1. Ti2NbVSi4 in Pmmm: DFT-r2SCAN mean atomic volume 14 Å³ per atom
2. InAl3O6 in Cm, (100)-plane biaxial strain: -2.25%: PET-OMat-S (machine-learned potential) mean atomic volume 11 Å³ per atom
3. PbZnSeTe in P3m1: WC mean atomic volume 34 Å³ per atom
4. CuAu2AgSn4 in P2/m: DFT-PBE mean atomic volume 23 Å³ per atom
5. SnO2 in P3_221: PET-OMat-S+D3(BJ) (machine-learned potential) mean atomic volume 16 Å³ per atom [lab value: SnO2 (P42/mnm): volume 11.97 Å³/atom (diffraction)]
6. CaIn in Pm-3m, +1% uniaxial strain along [111]: PW91 mean atomic volume 29 Å³ per atom
7. In2Ga2Se3Te in P3m1: PET-OMat-S+D3(BJ) (machine-learned potential) mean atomic volume 28 Å³ per atom
8. WMoB4 in R-3m, -0.75% biaxial strain in the (10-10) plane: PET-OMAD-S (machine-learned potential) mean atomic volume 9 Å³ per atom
9. Co7Pd3 in P3m1, -1% [1-100] uniaxial strain: MEAM (force field) mean atomic volume 12 Å³ per atom
10. PbFCl-type CaHBr: PBE+D3 mean atomic volume 20 Å³ per atom [lab value: volume 19.62 Å³/atom (diffraction)]
11. ZrTi2N3 in I4/mmm, -4.5% [100] uniaxial strain: MACE-MPA-0 (machine-learned potential) mean atomic volume 10 Å³ per atom
12. PbFCl-type BaFI: DFT-r2SCAN mean atomic volume 29 Å³ per atom [lab value: volume 28.74 Å³/atom (diffraction)]